Formula & Space group & System & Method & Remark & Result & experimental value \\
\hline
Ir-Pt-Ag compound Ir$_{3}$Pt$_{2}$Ag & No. 8 & - & DFT (PBEsol) & - & theoretical density 20.22 g cm⁻³; mean distance to the closest neighbouring atom 2.699 Å; unit cell dimension a 14.35 Å; lattice parameter b 2.732 Å; lattice constant c 4.770 Å; conventional unit cell angle β 109.3 degrees & - \\
Y$_{2}$ZnSnO$_{6}$ (yttrium zinc tin oxide) & No. 12 & pressurized to 5 GPa & HSE06 hybrid DFT & - & theoretical E$_{g}$ 4.5 eV & - \\
FePt3Mg2 & P4/mmm & - & DFT (PBEsol) & - & V/N 15 A^3/atom & - \\
TiRuSi (titanium ruthenium silicide) & No. 62 & (001) biaxial strain, ε = -1.5% & r2SCAN+SOC & - & density of states within about 0.4 eV of the Fermi energy 0.458 states/eV per atom & - \\
scheelite-type BaWO$_{4}$ & No. 88 & (100) biaxial strain, ε = -2% & HSE06 hybrid DFT & - & lattice constant c 12.46 Å; theoretical density 6.405 g cm⁻³; mean distance to the closest neighbouring atom 1.936 Å; shortest center-to-vertex distance in the O coordination polyhedron 1.781 Å; longest O bond length in the first coordination shell 1.784 Å; out-of-plane strain normal to (100) 2.109 % & unstrained BaWO4 (tetragonal, I41/a): a = 5.64, c = 12.689 Å, density 6.4 g/cm³ \\
Na$_{2}$SiS$_{3}$ & No. 36 & - & DD-r2SCANH & - & theoretical E$_{g}$ 5.3 eV & - \\
Ti2TaSn & P42/mmc & +2% biaxial strain in the (001) plane, other dimensions held & HSE06 hybrid DFT & - & theoretical E$_{g}$ 0.0 eV & - \\
chalcopyrite AgGaSe2 & I-42d & +1.12% shear strain between [001] and [110] & DFT (PBEsol) & - & strong-absorption onset (α = 10 μm⁻¹) 1.778 eV; reflectivity at 589 nm 35.26 %; real refractive index (589 nm) 3.600; k (589 nm) 1.042; real refractive index (193 nm) 1.844; k (193 nm) 2.121 & unstrained AgGaSe2 (chalcopyrite, I-42d): refractive index 2.6 (mid-infrared) \\
TiHf$_{2}$NbO$_{8}$ (titanium hafnium niobium oxide) & No. 8 & uniaxially strained by +1.2% along [001] & r2SCAN meta-GGA & doubtful: the average over energy may be far from the value at the Fermi level itself, and can even change the other way & density of states within about 0.4 eV of the Fermi energy 0.532 states/eV per atom & - \\
Sc-Ag-Ni-Ga compound ScAgNiGa & No. 216 & - & PET-OMat-S (machine-learned potential) & - & min. optical phonon freq. at Γ (imag. as negative) 79.57 cm^-1 & - \\
PbF4 & I-43m & at 2 GPa & TASK & - & theoretical E$_{g}$ 0.3 eV & - \\
Sn$_{4}$GeSiC$_{2}$ & No. 6 & - & r2SCAN meta-GGA & - & V/N 23 A^3/atom & - \\
GeSi4C & Imm2 & - & PET-OMat-S (machine-learned potential) & without LO-TO splitting & highest optical phonon frequency at Γ 764 cm^-1 & - \\
Cu$_{3}$AsTe$_{4}$ & No. 31 & +1.5% (001) biaxial strain, out-of-plane dimension fixed & HSE06 hybrid DFT & - & density of states within about 0.4 eV of the Fermi energy 0.233 states/eV per atom & - \\
Au-Ag-Sn compound Au$_{3}$AgSn$_{3}$ & No. 8 & - & SevenNet-l3i5 (machine-learned potential) & - & V/N 23 A^3/atom & - \\
PtNb$_{2}$S$_{4}$Se$_{2}$ & No. 12 & - & r2SCAN+SOC & doubtful: it includes the strain energy of another functional's geometry & formation energy -0.9 eV atom⁻¹ & - \\
TiNi$_{6}$As (titanium nickel arsenide) & No. 123 & in the unit cell of TiNi$_{6}$Sb & SG4 & - & density of states within about 0.2 eV of the Fermi energy 0.598 states/eV per atom & - \\
C20H28Br2O4 & P21/c & at 4 GPa & optB86b-vdW & doubtful & electron effective mass m* 5.26 m₀ & - \\
TaAu5 & P4/mmm & - & PET-OMat-S (machine-learned potential) & - & formation energy -0.1 eV atom⁻¹ & - \\
CdPo & No. 216 & - & HSE06 hybrid DFT & - & formation energy -0.4 eV atom⁻¹ & - \\
CeRhNiSnSb & No. 129 & - & PET-OMat-S (machine-learned potential) & - & V/N 20 A^3/atom & - \\
CoNi & Pmma & at 20 GPa & r2SCAN meta-GGA & - & density of states within about 0.2 eV of the Fermi energy 0.650 states/eV per atom; mean magnitude of the group velocity on the Fermi surface 3.836 10⁵ m/s; spin polarization near the Fermi level -61.56 %; highest spin magnetic moment among all atomic sites 1.958 Bohr magnetons; μ$_{orb}$ of the most magnetic element 0.069 Bohr magnetons & CoNi (alloy, Fm-3m) at ambient pressure: ordered moment 1.8 μB (for Co, neutron diffuse scattering) \\
Ta2W2Co & I4/mmm & - & DFT (PBEsol) & not the ground state & V/N 15 A^3/atom & - \\
InGeTe$_{4}$ & No. 36 & pressurized to 1.5 GPa & rev-vdW-DF2 & - & theoretical E$_{g}$ 0.0 eV & - \\
Ca$_{2}$ScVO$_{6}$ (calcium scandium vanadium oxide) & No. 123 & - & PET-OMat-S (machine-learned potential) & - & V/N 12 A^3/atom & - \\
Ca3Al3Ge2NbO14 & P321 & - & r2SCAN meta-GGA & - & theoretical density 3.914 g cm⁻³; mean distance to the closest neighbouring atom 1.850 Å; unit cell dimension a 8.088 Å; lattice constant c 4.968 Å; average Ge-site bond length (4 nearest neighbors) 1.755 Å & - \\
TaW$_{2}$Ge (tantalum tungsten germanide) & No. 40 & - & SevenNet-0 (machine-learned potential) & without LO-TO splitting & highest optical phonon frequency at Γ 215 cm^-1 & - \\
Cr2Ga2Se5 & P-3m1 & - & HSE06 hybrid DFT & doubtful: it includes the strain energy of another functional's geometry & formation energy -0.7 eV atom⁻¹ & - \\
Ta-Co-Ag compound Ta$_{4}$Co$_{7}$Ag & No. 166 & - & MACE-MPA-0 (machine-learned potential) & - & bulk modulus K 213 GPa & - \\
B2Al5As4Bi3 & R3m & - & PET-OMat-S (machine-learned potential) & - & V/N 24 A^3/atom & - \\
CsVCl3 & P63/mmc & +1.5% biaxial strain in the (0001) plane & PBEsol+U & doubtful: the run may have ended in a false, metastable or unconverged electronic or spin state & total magnetic moment per atom 0.5 μ_B/atom & - \\
Sr$_{2}$HgAsSb & No. 36 & (001) biaxial strain, ε = +1% & GW (G0W0 from r2SCAN) & - & theoretical E$_{g}$ 0.4 eV & - \\